Computed values

When TaRu2Al5 (space group #139) is calculated with HSE06, the electronic DOS in a window of about ±0.2 eV centered on the Fermi energy is 0.480 states/eV per atom. When KTlCa2Br6 (space group #146) is calculated with HSE06, the threshold energy for strong absorption (10 per micrometer) is 5.484 eV, the reflectivity R(λ = 589 nm) is 7.946 %, the real part of the complex refractive index at 589 nm is 1.785, the k (589 nm) is 0.000, the real part of the complex refractive index at 193 nm is 2.147 and the k (193 nm) is 0.791. We ran r2SCAN on Pd8AuGe2 (space group #12) and found that its average volume per atom is 15.3 A^3/atom. When RhIn2 (space group #140) is calculated with r2SCAN+rVV10, the electronic DOS in a window of about ±0.4 eV centered on the Fermi energy is 0.474 states/eV per atom. We ran HSE06 on Ta2O5 (space group C2/m) (+4.5% shear strain between [001] and [010]) and found that its computed minimum direct energy gap is 4.834 eV, its median energy of optical transitions is 9.630 eV, its strain energy is 2.672 meV/atom and its shear stress component is 1.062 GPa. In the lab, unstrained Ta2O5 (Amm2) shows a band gap of 4.0 eV (powder, diffuse reflectance). When La3YBiSb3 (space group #38) is calculated with r2SCAN, the unit cell dimension a is 4.598 Å, the unit-cell edge length b is 13.00 Å, the c is 9.189 Å, the D_calc is 6.529 g/cc and the average nearest-neighbor distance is 3.214 Å. When LiMgSc8Ag2Zn4 (space group #10) is calculated with PBEsol, the electronic DOS in a window of about ±0.4 eV centered on the Fermi energy is 0.979 states/eV per atom. When InGa6As3Sb4 (space group #160) (-1% biaxial strain in the (0001) plane) is calculated with PBEsol, the strain energy is 2.223 meV/atom and the mean in-plane normal stress in the tension-positive convention is -1.242 GPa. We ran HSE06 on NiAlF6 (space group #148) (remark: doubtful: the run may have ended in a false, metastable or unconverged electronic or spin state) and found that its magnetic moment per atom is 0.12 μB/atom. When UCoGa5 (space group #123) is calculated with LDA, the largest local magnetic moment (spin contribution) is 1.297 μB. We ran PBEsol on ZrPtGe (space group #62) and found that its Debye temperature from elastic wave velocities is 361.2 K. We ran PBEsol on SrCu (space group R-3m) and found that its electronic DOS in a window of about ±0.2 eV centered on the Fermi energy is 0.560 states/eV per atom and its average vF is 4.771 10⁵ m/s.